Calculated properties

LC-ωPBE run on gallium niobate (space group Cmcm) finished: calculated smallest direct gap = 11.25 eV
WC run on lead(II) chloride (space group P2_1/m), +1% biaxial strain parallel to (100) finished: calculated smallest direct gap = 3.621 eV; vs experimental value: unstrained PbCl2 (orthorhombic, Pnma): band gap = 4.86 eV (5 K, from n=1 and n=2 excitons, assumed hydrogenic, exciton series)
RS-DDH run on TiSi5C6 (space group P3m1) finished: calculated smallest direct gap = 1.872 eV
r2SCAN+D3(BJ) run on LaH2I (space group P-3m1), +1.8% shear, axes [11-20] and [0001] finished: calculated smallest direct gap = 3.000 eV
DFT (LDA) run on BeCd4SeTe4 (space group Imm2) finished: calculated smallest direct gap = 0.584 eV
PBEsol+U run on MgZnS2 (space group P3m1), +1% uniaxial strain along [1-100] finished: calculated smallest direct gap = 2.602 eV
DFT-HSE06 run on LaAlIn2O6 (space group R-3) finished: calculated smallest direct gap = 4.206 eV
DFT-HSE06 run on In4Ga2P3As3 (space group P3m1) finished: calculated smallest direct gap = 0.807 eV
DFT-HSE06 run on ScNbO4 (space group C2/m) finished: calculated smallest direct gap = 5.406 eV; vs experimental value: ScNbO4 (monoclinic wolframite-type, P2/c): band gap = 4.8 eV (powder, UV-vis diffuse reflectance)
DFT-HSE06 run on CsLuSSe (space group R3m) finished: calculated smallest direct gap = 3.342 eV
CAM-B3LYP run on Cd3HgBe2Te6 (space group P3m1) finished: calculated smallest direct gap = 3.666 eV
DD-RSH-CAM run on AlInGa2S4Se2 (space group P1), uniaxial strain ε = +2.4% along [010] finished: calculated smallest direct gap = 2.241 eV